PBEsol gives LiH2OBr (Cmcm) (remark: doubtful) a harmonic mean of the directional hole effective masses of 1.162 m_e.
PET-MAD-S 1.6 (machine-learned potential) gives CuAuCl<sub>2</sub> (#160) (at 1.5 GPa) an average volume per atom of 20.5 Å3/atom.
r2SCAN predicts that MoWZr<sub>2</sub>N<sub>4</sub> (#8) has a lattice parameter a of 12.71 Å, a b-axis length of 2.991 Å, a unit-cell edge length c of 5.114 Å, a ρ<sub>calc</sub> of 9.648 g/cm³, an avg. NN distance r<sub>NN</sub> of 2.205 Å and an angle between the a and c axes of the conventional cell of 113.4 deg.
LDA gives Ni<sub>2</sub>CoFe (#25) (+1% uniaxial strain along [001]) an average volume per atom of 10.2 Å3/atom.
MACE-MPA-0 (machine-learned potential) gives In3GaS4 (I-42m) an enthalpy of formation of -0.49 eV per atom.
MACE-MPA-0 (machine-learned potential) predicts that Ru<sub>2</sub>PbSrO<sub>6</sub> (#38) (+2.4% biaxial strain in the (001) plane, other dimensions held) has a strain energy of 12.61 meV/atom and a mean in-plane stress (negative in compression) of 6.283 GPa.
MS2 gives InAl3P4 (R3m) a computed E<sub>gap</sub> of 1.50 eV.
PBEsol predicts that CuPt-ordered GaP<sub>0.5</sub>As<sub>0.5</sub> (#160) has a C<sub>33</sub> of 159.1 GPa, a C<sub>44</sub> of 42.46 GPa, a Poisson's ratio (Hill) of 0.241, an empirically estimated Vickers hardness of 7.262 GPa, a longitudinal acoustic velocity (polycrystalline average) of 5.436 km s⁻¹ and a polycrystalline transverse sound velocity of 3.174 km s⁻¹.
LDA predicts that fluorite titanium dioxide has an average volume per atom of 8.9 Å3/atom. Measurements on TiO2 (P42/mnm) find a volume of 10.41 Å³/atom (diffraction).
r2SCAN predicts that NbHf<sub>3</sub>Se<sub>8</sub> (#221) (at 4.5 GPa) has an average volume per atom of 21.8 Å3/atom.
r2SCAN predicts that Al<sub>6</sub>NbTi (#65) (-1.5% uniaxial strain along [100], other dimensions held) has an electronic density of states near the Fermi level (within about 0.2 eV) of 0.284 states/eV per atom, a strain energy of 3.625 meV/atom and a uniaxial stress (+ tensile, − compressive) of -5.080 GPa.
r2SCAN gives Mg<sub>3</sub>SSe<sub>2</sub> (#164) a ρ<sub>calc</sub> of 3.749 g/cm³, an avg. NN distance r<sub>NN</sub> of 2.676 Å, a lattice parameter a of 3.800 Å, a unit-cell edge length c of 9.310 Å and a mean distance between the magnesium site and the 6 closest atoms of 2.688 Å.
LAK gives Cs4CdPb3Br12 (Im-3m) (remark: doubtful) a harmonic mean of the directional hole effective masses of 0.344 m_e.
SCAN predicts that ordered Sc<sub>0.25</sub>In<sub>0.75</sub>N (#221) (-3% biaxial strain in the (001) plane) has a strain energy of 26.89 meV/atom and a mean in-plane stress (negative in compression) of -11.92 GPa.
PBEsol gives HfSiS (#129) an average volume per atom of 16.1 Å3/atom. Experiment gives it a volume of 16.52 Å³/atom (diffraction).
WC gives AlNiZr (#189) (remark: doubtful: it includes the strain energy of another functional's geometry) an enthalpy of formation of -0.67 eV per atom.